Ag2ZnSiTeSe3 (space group Cm) was studied in r2SCAN+rVV10, where its ΔE_f equals -0.3 eV per atom. Within DFT-r2SCAN, zinc titanium nitride (space group Pna2_1, #33) is found to have a ΔE_f of -1.1 eV per atom. Within DFT-r2SCAN, Fe2NiB (space group I-4) is found to have a ΔE_f of -0.2 eV per atom. Within r2SCANh, As5Ga18NO42 (space group P1, #1) is found to have a ΔE_f of -1.8 eV per atom. BaO2Sn (space group C2/c, #15) was studied in DFT-r2SCAN, where its ΔE_f equals -2.1 eV per atom. Measurements on SrSi (Cmcm) find a formation enthalpy of -103.4 kJ/mol (powder, 298 K, Knudsen effusion mass spectrometry and weight loss). Within DFT-r2SCAN, strontium monosilicide (space group Pnma, #62) is found to have a ΔE_f of -0.5 eV per atom. gadolinium digermanate (space group P1, #1) was studied in DFT-r2SCAN, where its ΔE_f equals -2.8 eV per atom. Within DFT-r2SCAN, B2C2Mg (space group Pnnm, #58) is found to have a ΔE_f of -0.2 eV per atom. Sr3Pb2MgO8 (space group Pm) was studied in DFT-r2SCAN, where its ΔE_f equals -2.2 eV per atom. Within DFT-r2SCAN, Ba6O14Ru3 (space group P3, #143) is found to have a ΔE_f of -2.1 eV per atom. Within r2SCAN+U, perovskite MnO3V (space group Pnma, #62) is found to have a ΔE_f of -2.3 eV per atom. Within DFT-r2SCAN, Nb3S2 (space group I4/mmm, #139) is found to have a ΔE_f of -0.9 eV per atom. Within r2SCAN+rVV10, Cs4IrO4 (space group C2/m) is found to have a ΔE_f of -1.4 eV per atom. Within r2SCAN+U, Li4Ni3O16Sb2V3 (space group Cm, #8) is found to have a ΔE_f of -2.0 eV per atom. Within DFT (LDA), Cu3Au-type Pd3Sn is found to have a ΔE_f of -0.5 eV per atom. MgPtIn (space group F-43m) was studied in DFT-r2SCAN, where its ΔE_f equals -0.7 eV per atom. Within DFT-r2SCAN, Cu4MgSn (space group F-43m, #216) is found to have a ΔE_f of -0.1 eV per atom. ordered Fe3Ge0.5Si0.5 (space group P4/mmm, #123) was studied in DFT-r2SCAN, where its ΔE_f equals -0.1 eV per atom. Within r2SCAN+rVV10, As2Ca2OSr2 (space group I4/mmm, #139) is found to have a ΔE_f of -2.0 eV per atom. Nd2Ni2Rh (space group Cmce, #64) was studied in DFT-r2SCAN, where its ΔE_f equals -0.4 eV per atom. Hf3Te2 (space group I4/mmm, #139) was studied in rev-vdW-DF2, where its ΔE_f equals -0.6 eV per atom. MgCdSi2As4 (space group I-4) was studied in DFT-r2SCAN, where its ΔE_f equals -0.3 eV per atom. Within DFT-r2SCAN, Ca2PtIrO6 (space group P21/c) is found to have a ΔE_f of -1.8 eV per atom. Within BEEF-vdW, InPt5 (space group Cmmm, #65) is found to have a ΔE_f of -0.2 eV per atom. Within DFT-r2SCAN, C3Ta2V2 (space group C2/m, #12) is found to have a ΔE_f of -0.7 eV per atom. Cs2Zn3SnP4 (space group Cm) was studied in r2SCAN+rVV10, where its ΔE_f equals -0.4 eV per atom. Within DFT-r2SCAN, As2Be2Mg (space group P-3m1, #164) is found to have a ΔE_f of -0.4 eV per atom. Within r2SCAN+U, FeNiO12V4 (space group C2, #5) is found to have a ΔE_f of -2.1 eV per atom. Within DFT-r2SCAN, PdSr (space group Cmcm, #63) is found to have a ΔE_f of -0.6 eV per atom. O56P16VW7 (space group P-1, #2) was studied in r2SCAN+U, where its ΔE_f equals -2.4 eV per atom. MnSb2S4 (space group Pnma) was studied in r2SCAN+rVV10, where its ΔE_f equals -0.5 eV per atom. Within r2SCAN+rVV10, Cs8Cu16PdSe32V7 (space group P1, #1) is found to have a ΔE_f of -0.8 eV per atom.